Computed values

ordered Ta0.25Nb0.75As0.5P0.5 (No. 8) by MACE-MPA-0 (machine-learned potential) → formation energy -0.78 eV/atom
ordered Na0.5Li0.5Ta0.5Nb0.5O3 (No. 146) by GGA-PBE → average volume per atom 12.5 Å³ per atom
wurtzite gallium(III) antimonide, +2.4% [11-20] uniaxial strain, lateral dimensions fixed by r²SCAN (remark: without LO-TO splitting) → ω_max(Γ) 221 1/cm [observed: GaSb (F-43m): highest zone-centre phonon = 226 cm⁻¹ (by Raman scattering, on a bulk sample)]
potassium zinc telluride (K6ZnTe4) (No. 186), +2% isotropic strain within the (0001) plane by GGA-PBE → electron band mass 0.27 m_0
Ge3Hf3N8 (No. 146) by r²SCAN → average high-frequency dielectric constant 6.209, direction-averaged n(0) 2.492
MoWO6 (P4/mmm) by LDA → wavenumber of the lowest-lying optical phonon at the Brillouin zone centre (negative if imaginary) -627.2 1/cm
GeO6Si2 (No. 21), uniaxial strain ε = +1% along [100] by HSE06@PBE → calculated minimum vertical band gap 6.753 eV
IPW (No. 187) by LDA (remark: without LO-TO splitting) → ω_max(Γ) 344 1/cm
AsB3N2 (No. 194) by rVV10 → formation energy 0.45 eV/atom
ordered In0.75Ga0.25P (No. 215), +2.4% isotropic strain within the (111) plane by GGA-PBE → reciprocal of the direction-averaged inverse hole effective mass 0.134 m_0, strain energy Es 11.65 meV per atom, average of the two in-plane principal stresses (tension taken as positive) 3.030 GPa
NaC (I41/acd), +0.75% biaxial strain in the (001) plane by GGA-PBE → average volume per atom 18.3 Å³ per atom [observed: unstrained NaC (I41/acd): volume = 18.12 Å³/atom (diffraction)]
zinc-blende AlP (F-43m), +3.6% uniaxial strain along [110] by r²SCAN (remark: doubtful: the result may have an error that comes from the set-up or the analysis) → electron band mass 0.35 m_0
cadmium mercury sulfide (Cd2HgS3) (No. 156), -1% isotropic strain within the (0001) plane by r²SCAN → electron band mass 0.07 m_0
BaWO3 (Pm-3m) by PET-OMAD-S (machine-learned potential) (remark: without LO-TO splitting) → ω_max(Γ) 574 1/cm
lanthanum bismuth aluminum oxide (LaBiAl2O6) (No. 155) by r2SCAN+D3(BJ)-ATM → formation energy -2.97 eV/atom
ordered In0.5Al0.5GaO3 (No. 8) by r²SCAN → lattice parameter a 11.38 Å, density ρ 5.613 g/cm^3, interaxial angle β in the conventional cell 108.2 degrees